{"compound": "monoclinic MgZn2O3", "space_group": "C2/m", "system": "-0.8% uniaxial strain along [100]", "method": "mBJ", "calculated band-gap energy [eV]": 3.69, "lab value": "MgZn2O3 (alloy, P63mc): band gap = 3.99 eV (film, optical transmission)"}